Crystal & Symmetry & Case & experiment & Method & Remark & Volume [Å³/atom] \\
\hline
C & Fd$\bar{3}$m, cubic & +2.4% uniaxial strain along [111] & unstrained C (Fd-3m): volume = 5.67 Å³/atom (323 K, diffraction) & SCC-DFTB (tight binding) & - & 5.7 \\
WRuAg2 & I-4m2 & - & - & r2SCAN & - & 15.5 \\
A15 IrNb$_{3}$ & - & - & volume = 16.89 Å³/atom (diffraction) & AM05 & - & 16.8 \\
AgIr$_{2}$Y$_{2}$ & Immm, orthorhombic & - & - & PET-OMat-S (machine-learned potential) & - & 21.0 \\
Cu$_{2}$Si & Cmcm, orthorhombic & - & - & vdW-DF-cx & - & 12.0 \\
zinc-blende GaSb & F-43m & +1% biaxial strain in the (001) plane & - & PET-OMat-S (machine-learned potential) & - & 30.3 \\
Ti$_{6}$SiSn$_{2}$ & P$\bar{6}$2m, hexagonal & - & - & r2SCAN+SOC & - & 17.9 \\
AuMnSb & P4/nmm & - & AuMnSb (F-43m): volume = 21.58 Å³/atom (diffraction) & HSE06 & not the ground state; doubtful & 23.5 \\
Sr$_{5}$TeSe$_{4}$ & I4/mmm, tetragonal & at 1 GPa & - & HSE06 & - & 31.5 \\
Pd$_{3}$Ti$_{3}$GeSi$_{2}$ & P$\bar{6}$2m, hexagonal & - & - & r2SCAN & - & 15.1 \\
AlIn$_{2}$NAs$_{2}$ & P3m1, trigonal & - & - & PET-MAD-S 1.6 (machine-learned potential) & - & 22.0 \\
GaIn$_{2}$Y$_{2}$N$_{5}$ & R$\bar{3}$m, rhombohedral & -2.25% biaxial strain in the (10-10) plane & - & r2SCAN & - & 12.4 \\
PtAu2Hg & Cmm2 & - & - & HSE06 & - & 17.7 \\
TiBaAs$_{2}$O$_{8}$ & P$\bar{3}$m1, trigonal & - & - & r2SCAN & - & 15.3 \\
Ga$_{2}$Au$_{2}$ErSr & P$\bar{3}$m1, trigonal & - & - & PBEsol & - & 22.2 \\
Ca3PtO4 & I4/mmm & - & - & MACE-MPA-0 (machine-learned potential) & - & 14.4 \\
spinel Rh$_{2}$ZnO$_{4}$ & - & - & volume = 11.12 Å³/atom (diffraction) & r2SCAN & - & 11.0 \\
MgZn3S3Se & Cm & - & - & r2SCAN & - & 21.1 \\
AlGaN$_{2}$ & R3m, rhombohedral & at 4 GPa & - & PET-OMAD-S (machine-learned potential) & - & 10.7 \\
cubic BAs & - & - & volume = 13.63 Å³/atom (diffraction) & AM05 & - & 13.6 \\
Pb$_{3}$RhLa & I4mm, tetragonal & - & - & r2SCAN & - & 27.7 \\
GaV$_{4}$GeC$_{2}$ & P$\bar{6}$m2, hexagonal & - & - & r2SCAN & - & 11.8 \\
Ti3NbPdPt & I4/mmm & - & - & HSE06 & - & 16.0 \\
PtRuSc$_{2}$ & P4/mmm, tetragonal & +1% biaxial strain in the (100) plane & - & HSE06 & - & 17.1 \\